DFT results

211 MAX phase Nb2AlC by DFT (r2SCAN) → a-axis length 3.104 Å, unit-cell edge length c 13.95 Å; vs lab value: a = 3.103, c = 13.83 Å
V2MoMn (P4/mmm), Cu substituting for Mn, 1 in 8 by DFT (r2SCAN) → a-axis length 4.190 Å, unit-cell edge length c 2.980 Å, ⟨d⟩ from the doped site to its 8 NNs 2.634 Å, per-atom volume change ΔV/V_0 0.414 %
Sc2HfCu, (110)-cut slab, ~9 Å thick, indexed on the ordered crystal's axes by DFT-PBEsol → a-axis length 4.436 Å, b 7.859 Å, avg. NN distance r_NN 2.708 Å, out-of-plane distance between the outermost atoms 6.635 Å
HfSi2C3 (P3m1), Al substituting for Si (site 4 of 4), 25% Al by DFT (r2SCAN) → a-axis length 3.253 Å, unit-cell edge length c 16.38 Å, ⟨d⟩ from the doped site to its 4 NNs 2.020 Å, per-atom volume change ΔV/V_0 3.145 %
orthorhombic perovskite barium metatitanate by hybrid DFT (HSE06) → a-axis length 3.942 Å, b 5.709 Å, unit-cell edge length c 5.751 Å; vs lab value: a = 3.99, b = 5.669, c = 5.682 Å (diffraction, on the paper's own axes)
TaNi3, (0001) film, about 13 Å thick by DFT-PBEsol → a-axis length 5.073 Å, avg. NN distance r_NN 2.505 Å, out-of-plane distance between the outermost atoms 10.58 Å
Ge2Sb4SeTe7 (Pm) by r²SCAN+rVV10 → a-axis length 7.282 Å, b 4.216 Å, unit-cell edge length c 14.16 Å
Mg4Sc5Au (P4/mmm) by DFT (r2SCAN) → a-axis length 3.544 Å, unit-cell edge length c 17.73 Å
A15 V3Au (Pm-3n), Al substituting for Au, on 1 of 8 sublattice sites by DFT (r2SCAN) → a-axis length 4.831 Å, ⟨d⟩ from the doped site to its 12 NNs 2.634 Å, per-atom volume change ΔV/V_0 -0.574 %
CsPbTlCl6 (P312) by DFT (r2SCAN) → a-axis length 7.253 Å, unit-cell edge length c 7.488 Å, ρ 3.685 g/cc, avg. NN distance r_NN 2.746 Å, smallest interatomic separation 2.617 Å
zinc metagermanate ilmenite, Au substituting for Zn, on 1 of 8 sublattice sites by DFT (r2SCAN) → a-axis length 5.003 Å, unit-cell edge length c 14.04 Å, ⟨d⟩ from the doped site to its 3 NNs 2.160 Å, per-atom volume change ΔV/V_0 2.398 %
Ti2Ir6B (P4/mmm), Ru substituting for Ir (13-fold site), on 1 of 24 sublattice sites by DFT (r2SCAN) → a-axis length 3.992 Å, unit-cell edge length c 7.792 Å, avg. dopant–NN distance 2.014 Å, per-atom volume change ΔV/V_0 -0.141 %